Simulation summary

Be₁₂SiB₆ [P3m1]
functional: r2SCAN, from the optical spectrum
ωp,intra: 4.12 eV

AlLuCaSi₂ [Pnma]
functional: DFT (r2SCAN)
line resistivity at 8 nm linewidth and 300 K (square cross-section, r2SCAN): 51.6 uOhm cm

Nb₄BAs₃ [P6₃/mmc], (101̄7) slab
functional: DFT (PBEsol)
surface energy σ: 2.2 J/m^2

ordered HfSe₀.₂₅S₀.₇₅ [P6̄m2], (101̄1) slab
functional: DFT (r2SCAN)
surface energy σ: 1.6 J/m^2

Bi₂SnSb₂ [P3̄m1], start: r²SCAN
functional: G0W0@r2SCAN
inelastic lifetime τ of 2 eV electrons in the G0W0 approximation: 10.6 fs
G₀W₀ IMFP for 2 eV electrons: 9.6 nm
quasihole lifetime at 2 eV from one-shot GW: 20.1 fs
G0W0 hole inelastic mean free path at 2 eV: 13.2 nm
G₀W₀ IMFP for 5 eV electrons: 1.6 nm

GeTe [P2₁3]
functional: r2SCAN+rVV10
atomic volume: 27 Å^3/atom
observed: GeTe (Fm-3m): volume 27.27 Å³/atom (diffraction)

CdAg₂SiTe₄ [I4̄2m]
functional: r2SCAN+rVV10
shear modulus G: 14 GPa
modulus of elasticity in tension: 38 GPa

GaBe₈Co [R3̄m]
functional: DFT (r2SCAN)
mass per unit volume: 3.77 g/cm3
ΔE vs. competing phases: 126 meV atom⁻¹
E_coh: 3.78 eV per atom
N(EF): 0.24 per eV per atom

ordered Mg₀.₅Zn₀.₅S [I4̄2d]
functional: hybrid DFT (HSE06)
atomic volume: 21 Å^3/atom

CaOs2O6 [P-31m], (0001) surface
functional: DFT (r2SCAN)
surface energy σ: 0.9 J/m^2

Al₂KGeAs [P3̄m1]
functional: r2SCAN+rVV10
mass per unit volume: 3.32 g/cm3
ΔE vs. competing phases: -20 meV atom⁻¹
E_coh: 3.54 eV per atom

OsRuSi₄ [Cmce], carriers: holes
functional: a model fitted to full electron-phonon transport (PBEsol, on bands fitted to HSE06's)
peak directionally averaged thermoelectric power factor for holes, predicted by a model fit to full matrix elements: 12 μW/(cm K²)